Computed values

HSE06 hybrid DFT predicts that α-TiCr2 (sheared by +3.38% between the [001] and [110] axes) has a lowest zone-centre optic mode frequency (negative when imaginary) of 240.4 cm⁻¹.
MS1 gives NaGaSnO4 [I-4] a V/N of 16.1 Å³/atom.
SevenNet-l3i5 (machine-learned potential) gives Zr3Rh2PdAl3 [P-62m] a Voigt–Reuss–Hill shear modulus of 23.37 GPa, an E_Hill of 66.33 GPa, an elastic constant C11 of 191.6 GPa, an elastic constant C12 of 145.0 GPa, an elastic constant C13 of 125.9 GPa and an elastic constant C33 of 129.3 GPa.
DFT (PBEsol) predicts that orthorhombic HfMoSi4C6 [Pmm2, no. 25] has a lowest zone-centre optic mode frequency (negative when imaginary) of 56.96 cm⁻¹.
r2SCAN+D3(BJ) predicts that cubic LiTaIrAl [F-43m, no. 216] (+4.5% (001) biaxial strain) has a lowest zone-centre optic mode frequency (negative when imaginary) of 149.5 cm⁻¹.
r2SCAN+D3(BJ)-ATM+SOC predicts that orthorhombic NbTiMo4 [Cmm2, no. 35] has an average DOS within approximately ±0.2 eV of the Fermi level of 0.781 states/eV per atom.
vdW-DF3-opt2 gives trigonal SrZnO2 [P3121, no. 152] an electron band mass of 0.36 m₀.
DFT-LDA gives hexagonal NbPdGe [P63mc, no. 186] (using the HfPdGe cell parameters) a computed VBM–CBM gap of 0.00 eV.
PBEsol+DMFT gives Co3PtN [Pm-3m] (+1% biaxial strain in the (001) plane) a maximum long-time d-shell magnetic moment in the paramagnetic phase of 0.943 Bohr magnetons, a maximum instantaneous local moment of a d shell of 1.667 Bohr magnetons and a quasiparticle mass renormalization of 2.501.
MS-PBEl predicts that tetragonal ordered Sc0.5In0.5N [P4/nmm, no. 129] has a formation energy per atom of -0.74 eV/atom.
AM05 predicts that cubic CrAl [Pm-3m, no. 221] (remark: not the ground state) has an average DOS within approximately ±0.2 eV of the Fermi level of 0.543 states/eV per atom, an average Fermi velocity of 3.661 10⁵ m/s, a spin polarization around the Fermi energy of -23.54 % and a largest atomic spin magnetic moment of 2.515 Bohr magnetons.
rev-vdW-DF2 predicts that tetragonal YCo2SiAs [I4mm, no. 107] (using the YCo2SiP cell parameters) has a net magnetization of 0.09 μB per atom.
DFT (PBEsol) gives monoclinic Cu2HgGeTe3Se [Cm, no. 8] a formation energy per atom of -0.11 eV/atom.
SevenNet-l3i5 (machine-learned potential) predicts that tetragonal Li2CaOS [P4/mmm, no. 123] has a Voigt–Reuss–Hill shear modulus of 43.18 GPa, an E_Hill of 107.0 GPa, an elastic constant C11 of 122.3 GPa, an elastic constant C12 of 54.47 GPa, an elastic constant C13 of 31.58 GPa and an elastic constant C33 of 133.9 GPa.
SOGGA11-X predicts that rhombohedral Ba2AgP [R3m, no. 160] has a computed VBM–CBM gap of 2.51 eV.
r2SCAN+rVV10 predicts that rhombohedral SnPS3 [R-3, no. 148] (uniaxial [11-20] strain of -2%) has a c-axis length of 19.20 angstrom, a density ρ of 3.388 g/cm³, an average distance from each atom to its closest neighbor of 2.189 angstrom, a minimum first-shell coordination distance d_min of P of 2.017 angstrom, a maximum distance from P to its first-shell neighbors of 2.212 angstrom and a mean transverse strain ε_trans of 1.115 %. Measurements on unstrained SnPS3 (Pc) find a density of 3.54 g/cm³ (298 K).
r2SCAN meta-GGA predicts that monoclinic La3Y3InGa2Ge3 [C2, no. 5] has an a-axis lattice constant of 9.415 angstrom, a b lattice parameter of 11.29 angstrom, a c-axis length of 6.115 angstrom, a density ρ of 6.089 g/cm³, an average distance from each atom to its closest neighbor of 2.882 angstrom and a β (conventional cell) of 104.2 °.
LAK predicts that rhombohedral NaLaIn2Br6 [R3, no. 146] has a computed smallest valence-to-conduction band gap at the same k-point of 3.662 eV.
r2SCAN meta-GGA predicts that rhombohedral Mg5ZnTe3Se3 [R3, no. 146] has a directional harmonic mean hole mass ⟨1/m_h*⟩⁻¹ of 0.462 m₀ and a maximum zone-centre vibrational frequency of the computational cell of 295.5 cm⁻¹.
DFT-LDA gives trigonal Ti2Si3C5 [P3m1, no. 156] (using the W2Si3C5 cell parameters) a computed VBM–CBM gap of 0.37 eV.
PET-OMAD-S (machine-learned potential) gives orthorhombic Cs2Y2MgZnSe6 [Amm2, no. 38] a formation energy per atom of -1.51 eV/atom.
r2SCAN meta-GGA predicts that monoclinic Mg2BeHgZn2Te6 [C2, no. 5] (sheared by +6.75% between the [100] and [010] axes) has a lowest zone-centre optic mode frequency (negative when imaginary) of 34.82 cm⁻¹, a relative permittivity ε_r (electronic contribution, averaged over directions) of 7.305 and an isotropically averaged refractive index n(λ → ∞) of 2.703.
PET-MAD-S 1.6 (machine-learned potential) gives monoclinic Ti2V2CN3 [Pm, no. 6] a lowest zone-centre optic mode frequency (negative when imaginary) of 157.6 cm⁻¹.
DFT (PBEsol) gives CdPbSe2 [C2/m] a Voigt–Reuss–Hill shear modulus of 25.44 GPa, an E_Hill of 66.82 GPa, a maximum zone-centre vibrational frequency of the computational cell of 157.7 cm⁻¹, a ΔH_mix relative to PbSe (Fm-3m) and CdSe (Fm-3m) of 9.379 meV per atom, a Poisson's ratio (Voigt–Reuss–Hill average) of 0.313 and a polycrystalline longitudinal sound velocity of 3.453 km/s.
HISS gives C15 Laves phase TaV2 (uniaxial [110] strain of -3%) a V/N of 14.6 Å³/atom. In experiments on unstrained TaV2 (Fd-3m), the volume is 15.29 Å³/atom (diffraction).
r2SCAN meta-GGA gives SrCa [R-3m] a density ρ of 2.132 g/cm³, an average distance from each atom to its closest neighbor of 4.121 angstrom, an a-axis lattice constant of 4.134 angstrom, a c-axis length of 20.15 angstrom and an average of the 12 shortest interatomic distances from the Sr site of 4.127 angstrom.
r2SCAN meta-GGA predicts that tetragonal Ti4Fe [I4/m, no. 87] (pressure: 12 GPa) has an average DOS within approximately ±0.2 eV of the Fermi level of 1.114 states/eV per atom.
DFT (PBEsol) predicts that tetragonal MgNi2Ga [P4/mmm, no. 123] (using the MgPd2Ga cell parameters) has a net magnetization of 0.00 μB per atom.
vdW-DF2 gives CuPSe [Pmn21] a formation energy per atom of -0.01 eV/atom.
sX-LDA gives orthorhombic GaAlPSb [Pmm2, no. 25] a computed VBM–CBM gap of 0.65 eV.
r2SCAN+SOC predicts that hexagonal Li7Sb [P-6m2, no. 187] has an average DOS within approximately ±0.2 eV of the Fermi level of 0.265 states/eV per atom.
r2SCAN meta-GGA predicts that trigonal Mg2HgP2 [P3m1, no. 156] has an electron band mass of 0.23 m₀.